ordered Cd$_{0.25}$Zn$_{0.75}$S (space group R3m, rhombohedral) was studied in LDA, where its theoretical E$_{g}$^dir equals 1.270 eV. In experiments on Cd0.25Zn0.75S (alloy, P63mc), the band gap is 3.2 eV (film, optical absorption).